Calculations on TaIr (space group No. 123) with rMS-RPBEl yield a DOS near E_F (about ±0.2 eV) of 0.713 states/eV per atom and a mean carrier speed at the Fermi energy of 6.532 10⁵ m/s.
Calculations on Li3BrICl (space group Cc) (+0.75% biaxial strain in the (100) plane) with PET-OMAD-S (machine-learned potential) yield an E(ε) − E(0) of 0.318 meV atom⁻¹ and an average in-plane stress (tensile positive) of 0.261 GPa.
Calculations on YAgSe2 (space group C2/m) (+1% biaxial strain in the (010) plane, other dimensions held) with DFT (r2SCAN) yield a lowest ω_opt(Γ) (< 0 if imaginary) of 44.45 1/cm, an average high-frequency dielectric constant of 6.846 and an orientationally averaged refractive index in the long-wavelength limit of 2.616.
With r2SCAN-L, we obtain for In3SbSe2 (space group No. 139) (uniaxial strain ∥ [110]: +0.8%) a volume per atom of 26.6 Å3/atom.
Calculations on cadmium(II) selenide (space group No. 152) with hybrid DFT (HSE06) (remark: doubtful; without LO-TO splitting) yield a highest optical phonon frequency at Γ of 195 1/cm.
With hybrid DFT (HSE06), we obtain for RbMg4Sb3 (space group P4/mmm) (at 2 GPa) a lowest ω_opt(Γ) (< 0 if imaginary) of 54.33 1/cm.
Calculations on SrYAgTe3 (space group No. 63) with PET-OMAD-S+D3(BJ) (machine-learned potential) yield a volume per atom of 27.8 Å3/atom.
With PET-OMat-S (machine-learned potential), we obtain for Ru2Ni (space group No. 15) a bulk modulus of 260 GPa.
With DFT (PBEsol), we obtain for BaRh2Zn3 (space group No. 191) a formation energy from the elements of -0.33 eV/atom.
Calculations on sodium nickel dioxide (space group No. 14) with GAM yield a DOS near E_F (about ±0.2 eV) of 0.220 states/eV per atom, a spin polarization ratio near the Fermi energy of 99.27 % and a largest local spin magnetic moment μ_spin of 0.702 Bohr magnetons. In the lab, NaNiO2 (monoclinic Jahn-Teller distorted layered structure, C2/m) shows an ordered moment of 1 μB (powder, for Ni, neutron diffraction).
Calculations on dimanganese boride (space group No. 140) (ε_biax = -1% in the (100) plane) with hybrid DFT (HSE06) yield a volume per atom of 8.3 Å3/atom. In experiments on unstrained Mn2B (I4/mcm), the volume is 9.29 Å³/atom (diffraction).
With hybrid DFT (HSE06), we obtain for W2TaMo3 (space group No. 99) a volume per atom of 15.9 Å3/atom.
Calculations on CaMgSi3 (space group Pmn21) with DFT (PBEsol) yield a calculated band-gap energy of 0.00 eV.
With DFT (PBEsol), we obtain for LiMgPtSn (space group F-43m) a bulk modulus of 98 GPa.
With MACE-MPA-0 (machine-learned potential), we obtain for NbPdGe (space group P-62m) a formation energy from the elements of -0.47 eV/atom.
Calculations on Ti2Ru3Al (space group No. 123) (+3.6% equibiaxial strain in (001), other strain components zero) with DFT (PBEsol) (remark: without LO-TO splitting) yield a highest optical phonon frequency at Γ of 347 1/cm.
With PBEsol+D3(BJ), we obtain for SrSiSO6 (space group No. 149) an electron effective mass m* of 0.63 mₑ.
With DFT (PBEsol), we obtain for Ba2IrZnO6 (space group No. 225) (ε_biax = -2% in the (001) plane) (remark: not the ground state) a calculated band-gap energy of 0.00 eV.
Calculations on CdZn4S2Te3 (space group No. 160) (+1.6% equibiaxial strain in (10-10), other strain components zero) with DFT (PBEsol) (remark: without LO-TO splitting) yield a highest optical phonon frequency at Γ of 306 1/cm.
Calculations on Sr2MgCu (space group Cmmm) with MS-PBEl yield a DOS near E_F (about ±0.4 eV) of 0.838 states/eV per atom.
Calculations on RbLiCaTe2 (space group No. 119) with DFT (r2SCAN) yield a hole eff. mass (directional harmonic avg.) of 1.115 mₑ.
With AM05, we obtain for Ga4P2AsSb (space group P3m1) (remark: without LO-TO splitting) a highest optical phonon frequency at Γ of 356 1/cm.
Calculations on molybdenum dinitride (space group No. 187) (at 10 GPa) with DFT (r2SCAN) yield a volume per atom of 9.2 Å3/atom.
With MACE-MPA-0 (machine-learned potential), we obtain for Ca6HfSe5S3 (space group Fmm2) an aggregate shear-wave velocity V_S of 2.817 km/s and a Debye temperature from elastic constants of 311.1 K.
Calculations on La3Y3Zn3AlIn2 (space group No. 44) with DFT (PBEsol) yield a DOS near E_F (about ±0.4 eV) of 0.804 states/eV per atom.
Calculations on Cs2AuI (space group No. 225) with SevenNet-l3i5 (machine-learned potential) (remark: without LO-TO splitting) yield a highest optical phonon frequency at Γ of 54 1/cm.
With PET-MAD-S 1.6+D3(BJ) (machine-learned potential), we obtain for BeZnAt4 (space group No. 5) a volume per atom of 37.9 Å3/atom.
Calculations on SnGe4Si (space group No. 44) with DFT (PBEsol) yield a lowest ω_opt(Γ) (< 0 if imaginary) of 56.75 1/cm.
Calculations on Li2InBiTe4 (space group No. 10) with AM05 yield a volume per atom of 27.7 Å3/atom.
With DFT (PBEsol), we obtain for BeZn3S4 (space group R3m) (+2.4% uniaxial strain along [1-100], other dimensions held) an E(ε) − E(0) of 4.311 meV atom⁻¹ and a uniaxial stress (tension positive) of 3.151 GPa.
With MACE-MPA-0 (machine-learned potential), we obtain for Y4Zr3ScP4 (space group No. 12) an aggregate shear-wave velocity V_S of 3.150 km/s and a Debye temperature from elastic constants of 380.1 K.
Calculations on K2Te5 (space group No. 12) with PET-OMAD-S (machine-learned potential) yield a volume per atom of 35.7 Å3/atom.